| Formula | Symmetry | System | Method | Remark | Result | expt. |
|---|---|---|---|---|---|---|
| rhombohedral In3Se4 | R-3m, no. 166 | - | r2SCAN | - | phonon-limited resistivity at 300 K along the best direction 70.63 μΩ cm | - |
| Pr2Sc3S6 | C2/m | - | r2SCAN | - | contrast of the reflectance between polarisations at 555 nm 4 points | - |
| rhombohedral Pt3Ga2 | R-3m, no. 166 | - | r2SCAN | - | calculated band gap 0.00 eV | - |
| orthorhombic CuGaSeS | I2_12_12_1, no. 24 | - | r2SCAN | - | magnetic moment 0.00 μB per atom | - |
| trigonal Co2Al4O9(0001) slab | P-3c1, no. 165 | no spin | r2SCAN | - | ionization energy 5.23 eV | - |
| AlSi2Se6 | I-42d | - | r²SCAN+rVV10 | the magnetic order is undecided | largest atomic moment 0.09 μB; magnetisation 0.05 T; size of the spin polarisation at Fermi level 72 %; lead of parallel spins over the best other order 3 meV per magnetic atom | - |
| hexagonal Mg3Ti2AlB12 | P6mm, no. 183 | spin-orbit: if heavy | anisotropic Eliashberg theory in r²SCAN | - | superconducting temperature by anisotropic Eliashberg theory in r2SCAN, with any correction for spin-orbit coupling 41.2 K | - |
| tolbachite (CuCl2) | - | - | r2SCAN | - | formation energy -0.76 eV per atom | formation enthalpy -220.1 kJ/mol, or -0.7604 eV/atom (298 K) |
| YCu3O3 | Im-3 | temperature: 300 | Boltzmann equation in PET-MAD, on a structure that the potential relaxed and DFT didn't | - | mean lattice thermal conductivity at 300 K by the Boltzmann equation in a learned potential 2.34 W/(m K); lattice thermal conductivity in its best direction at 300 K by the Boltzmann equation in a learned potential 2.34 W/(m K); lattice thermal conductivity in its worst direction at 300 K by the Boltzmann equation in a learned potential 2.34 W/(m K); ratio of the best direction's lattice thermal conductivity to the worst's at 300 K by the Boltzmann equation in a learned potential 1.00; mean lattice thermal conductivity with one isotope of each element at 300 K by the Boltzmann equation in a learned potential 2.35 W/(m K); mean width of the phonons, as a share of their frequency, at 300 K by the Boltzmann equation in a learned potential 2.55 % | - |
| tetragonal MgCdZnAs2(110) slab | I4_1/acd, no. 142 | - | r2SCAN | - | surface energy 0.57 J/m² | - |
| L-SbOF | - | - | r2SCAN | - | volume 16.9 Å³ per atom | volume 16.62 Å³/atom (diffraction) |
| Li2Ti2NiPdIn2 | P-4m2 | temperature: 600, bands: hse06, carriers: holes, doping: 19 | AMSET without the carriers' screening of phonons (r²SCAN's bands fitted to HSE06's, with spin-orbit coupling) | - | mobility of holes at 600 K by AMSET 27 cm²/(V s); mobility of holes at 600 K by AMSET along the second-best axis 28 cm²/(V s); share of polar phonons in the pure crystal's scattering of holes at 600 K 89 %; rate at which polar phonons scatter holes in the pure crystal at 600 K 53.3 per ps; mobility with 10¹⁹ holes per cm³ at 600 K by AMSET 24 cm²/(V s); conductivity with 10¹⁹ holes per cm³ at 600 K by AMSET 39 S/cm | - |